First-principles data

formula & symmetry & system & functional & remark & result & measured \\
\hline
tetragonal CSiO$_{4}$ & I4$_{1}$md & $\mathrm{Ga_{C}}$ center, 25% Ga doping & PBEsol & - & total magnetization of the cell 1 Bohr magnetons; highest spin magnetic moment among all atomic sites 0.270 Bohr magnetons & - \\
rock-salt ZnO & Fm-3m & (001) surface, 12.8 Å film & PBEsol & - & computed E$_{gap}$ 0.76 eV & bulk ZnO (hexagonal): band gap 3.44 eV (direct, at low temperature) \\
AlAs & - & $\mathrm{Zn_{Al}}$ center, 3.7% Zn doping & PBE & - & cell length a 5.736 Å; doped-site bond distance d$_{avg}$, averaged over the 4 nearest neighbours 2.477 Å; ΔV/V (per-atom volumes) -0.025 % & - \\
rhombohedral Zn$_{3}$InAlO$_{6}$ & R3m & $\mathrm{V_{O}}^{0}$ center (site 6 of 6), supercell of 33 atoms & LDA & - & computed widest band gap in the vicinity of the Fermi level 1.106 eV; computed E$_{LUMO}$ − E$_{HOMO}$ 1.106 eV & - \\
Bi2FeAlO6 & R3 & neutral Bi vacancy (site 2 of 2), 40-atom cell, from the pure elements & PBEsol & not the ground state & formation energy E$_{f}$ 3.26 eV & - \\
BiSb$_{3}$Se$_{3}$Te$_{3}$ & - & $\mathrm{Se_{Te}}^{0}$ center (site 3 of 3) in a sheet, 20-atom cell, chemical potentials of the pure elements & r2SCAN+D4 & doubtful: it includes the strain energy of another functional's geometry & formation energy E$_{f}$ -0.20 eV & - \\
1T-HfS2 & P-3m1 & sheet, 3 layers & PBE+D3(BJ) & - & average nearest-neighbor distance ⟨d$_{NN}$⟩ 2.544 Å; thickness between the outermost atoms 14.47 Å; mean interlayer d-spacing 5.776 Å & - \\
beta-AlGaO$_{3}$ & - & (100) facet, thickness t = 10.4 Å & HSE06@PBE & - & conduction band minimum below the vacuum level 3.99 eV & - \\
rhombohedral ordered W$_{0.5}$Mo$_{0.5}$B$_{2}$ & R3m & $\mathrm{V_{B}}^{0}$ center (site 3 of 4), 24-atom cell, chemical potentials of the pure elements & r²SCAN & doubtful: it includes the strain energy of another functional's geometry & formation energy E$_{f}$ 0.00 eV & - \\
monoclinic Pt$_{3}$Zn$_{3}$Ge$_{2}$ & Pm & $\mathrm{Al_{Zn}}$ center (next to 5 Pt and 1 Zn), 1/12 substitution & PBE & doubtful: it includes the strain energy of another functional's geometry & substitution energy E$_{sub}$ -0.90 eV & - \\
monoclinic ordered CaAs$_{0.5}$P$_{2.5}$ & Cm & - & r²SCAN & - & mass density 3.092 g/cc; average nearest-neighbor distance ⟨d$_{NN}$⟩ 2.394 Å; cell length a 8.746 Å; b 7.307 Å; length of lattice vector c 5.655 Å; conventional unit-cell parameter β 112.9 deg & - \\
Pd2AgSn2 & P3m1 & - & PET-OMat-S (machine-learned potential) & without LO-TO splitting & highest optical phonon frequency at Γ 188 1/cm & - \\
monoclinic KFeSe$_{2}$ & C2/c & $\mathrm{V_{K}}^{0}$ center, 32-atom cell, chemical potentials of the pure elements & r2SCAN+rVV10 & doubtful: it includes the strain energy of another functional's geometry & formation energy E$_{f}$ 3.46 eV & - \\
orthorhombic CsI$_{3}$ & Pnma & (001) facet, thickness t = 10.1 Å & HSE06 & - & computed minimum direct band gap 2.740 eV & bulk CsI3 (Pnma): band gap 1.79 eV (single crystal) \\
monoclinic ordered Sc$_{0.75}$In$_{0.25}$N & C2/m & $\mathrm{Zr_{Sc}}$ center (site 1 of 3), 16.7% Zr doping & PBEsol & - & cell length a 21.04 Å; b 3.203 Å; length of lattice vector c 5.547 Å; doped-site bond distance d$_{avg}$, averaged over the 6 nearest neighbours 2.234 Å; ΔV/V (per-atom volumes) 0.687 % & - \\
monoclinic ordered CdS$_{0.6}$Se$_{0.4}$ & Cm & - & r²SCAN & - & computed widest band gap in the vicinity of the Fermi level 1.143 eV; computed E$_{LUMO}$ − E$_{HOMO}$ 1.143 eV & - \\
monoclinic GeSiN$_{2}$O & P2$_{1}$ & - & PBE & - & static relative permittivity 6.9 & - \\
triclinic Sn$_{3}$Se$_{4}$S$_{2}$ & P-1 & - & r2SCAN+D3(BJ) & doubtful & conduction-band effective mass 0.36 m0 & - \\
orthorhombic Pd$_{3}$PtSiGe$_{3}$ & Imm2 & - & PBE & - & cell volume per atom 15.8 Å3/atom & - \\
tetragonal ordered W$_{0.5}$Mo$_{0.5}$O$_{3}$ & P4/nmm & $\mathrm{V_{O}}^{0}$ center (next to 1 Mo), supercell of 32 atoms & PBEsol & doubtful & total magnetization of the cell 0.218 Bohr magnetons; highest spin magnetic moment among all atomic sites 0.017 Bohr magnetons & - \\
6H-SiC & - & $\mathrm{V_{C}}^{0}$ center (site 2 of 3), supercell of 48 atoms & PBE0@PBE & - & computed widest band gap in the vicinity of the Fermi level 1.105 eV; computed E$_{LUMO}$ − E$_{HOMO}$ 0.782 eV & undoped SiC (6H, P63mc): band gap 3.05 eV (approximate) \\
tetragonal ordered Hf$_{0.75}$Zr$_{0.25}$O$_{2}$ & I-42m & - & r²SCAN & - & computed widest band gap in the vicinity of the Fermi level 5.013 eV; computed E$_{LUMO}$ − E$_{HOMO}$ 5.013 eV & - \\
wurtzite ZnS & P6$_{3}$mc & (10-10) facet, thickness t = 6.7 Å & PBE & - & average nearest-neighbor distance ⟨d$_{NN}$⟩ 2.272 Å; separation of the film's two opposite outermost atomic planes 4.803 Å; smallest interatomic separation 2.232 Å & - \\
In3Ga2P2As3 & R3m & (11-20) surface, 4.1 Å film & r²SCAN & - & computed minimum direct band gap 2.151 eV & - \\
HgS & - & slab model of the (110) surface, ~10 Å thick, outermost S replaced by Te & HSE06@PBE & - & conduction band minimum below the vacuum level 4.16 eV & - \\
monoclinic Pb$_{3}$Si$_{3}$N$_{8}$ & C2 & - & r²SCAN & - & DOS near E$_{F}$ (about ±0.4 eV) 0.027 states/eV per atom & - \\
GeSi9 & R3m & neutral Ge vacancy, 40-atom cell & LDA & - & highest spin magnetic moment among all atomic sites 0.000 Bohr magnetons & - \\
rhombohedral ordered Hg$_{0.5}$Zn$_{0.5}$S$_{0.5}$Se$_{0.5}$ & R3m & $\mathrm{V_{S}}^{0}$ center, 28-atom cell, chemical potentials of the pure elements & PET-OMat-S (machine-learned potential) & - & formation energy E$_{f}$ 1.36 eV & - \\
rhombohedral HfZrCN & R3m & $\mathrm{V_{Hf}}^{0}$ center, supercell of 28 atoms & PW91 & - & DOS near E$_{F}$ (about ±0.4 eV) 0.170 states/eV per atom & - \\
BiSbTe3 & - & neutral Sb vacancy in a sheet, 20-atom cell, from the pure elements & PET-OMat-S (machine-learned potential) & - & formation energy E$_{f}$ 1.41 eV & - \\
Bi$_{2}$AsSbSe$_{3}$Te$_{3}$ & - & 2D slab & PBEsol & - & ΔE$_{f}$ -0.15 eV/atom & - \\
cubic TaFe$_{2}$ & Fd-3m & - & PBE & - & DOS near E$_{F}$ (about ±0.4 eV) 1.214 states/eV per atom; spin polarisation near the Fermi level -11.87 %; highest spin magnetic moment among all atomic sites 1.316 Bohr magnetons & - \\